First-principles data

PbTa2O6 [P4/mmm] | SevenNet-l3i5+D3(BJ) (machine-learned potential) | cell volume per atom: 14.1 Å3/atom
Li2GeSe3 [Imm2], +1% (001) biaxial strain | PET-MAD-S 1.6+D3(BJ) (machine-learned potential) | cell volume per atom: 23.2 Å3/atom
NaSe [P-1] | DFT (r2SCAN) | cell volume per atom: 27.7 Å3/atom
PbZrO3 [Cm] | DFT-PBEsol | cell volume per atom: 14.3 Å3/atom; vs measured: PbZrO3 (Pbam): volume 14.27 Å³/atom (100 K, diffraction)